DFT results

Compound	Symmetry	Case	expt.	Functional	Remark	Result
anatase HfO2	I41/amd	at 9 GPa	HfO2 (P21/c) at ambient pressure: volume 11.53 Å³/atom (diffraction)	r²SCAN	-	cell volume per atom 13.2 Å³ per atom
AlBNAs	R3m	-	-	PET-MAD-S 1.6 (machine-learned potential)	-	cell volume per atom 12.4 Å³ per atom
NiPd$_2$IrSi$_2$	P3m1	-	-	PET-OMat-S (machine-learned potential)	-	Hill shear modulus 43.90 GPa; isotropic Young's modulus in the Voigt–Reuss–Hill (VRH) scheme 120.0 GPa; single-crystal elastic constant C11 275.5 GPa; single-crystal elastic constant C12 171.1 GPa; single-crystal elastic constant C13 139.6 GPa; single-crystal elastic constant C33 126.5 GPa
Cd3Ge2MgO6	P4mm	-	-	MACE-MPA-0 (machine-learned potential)	doubtful: it includes the strain energy of another functional's geometry	formation enthalpy -1.13 eV per atom
PbSiSe$_2$Te	-	two-dimensional structure	-	DFT-LDA	doubtful	WF 6.10 eV
Al5As4Sb	R3m	+0.8% uniaxial strain along [0001]	-	GGA-PBEsol	-	mean lateral strain ε$_{lat}$ -0.171 %
Al$_8$CuAg$_3$	C222	(001) biaxial strain, ε = -1.6%	-	r²SCAN	-	computed energy gap 0.00 eV
GePbCSn	Pmm2	-	-	PET-OMat-S (machine-learned potential)	-	Hill shear modulus 18.54 GPa; isotropic Young's modulus in the Voigt–Reuss–Hill (VRH) scheme 49.60 GPa
Pb$_2$Ir$_3$La	P6/mmm	-	-	GGA-PBEsol	-	volumetric mass density 15.03 g/cm^3; average nearest-neighbor distance ⟨d$_{NN}$⟩ 2.823 Å; a-axis length 5.808 Å; cell length c 4.274 Å; average of the 6 shortest interatomic distances from the Pb site 2.716 Å
MnCd$_3$S$_4$	Pmm2	-	-	r2SCAN+rVV10	-	conduction-band effective mass 0.20 m0
Bi$_2$Na$_3$	C2/c	-	-	GGA-PBEsol	-	formation enthalpy -0.31 eV per atom
MoTeO$_6$	Pmn2$_1$	(010) biaxial strain, ε = +1%	-	rev-vdW-DF2	doubtful	DOS within ~0.4 eV of E$_F$ 0.176 states/eV per atom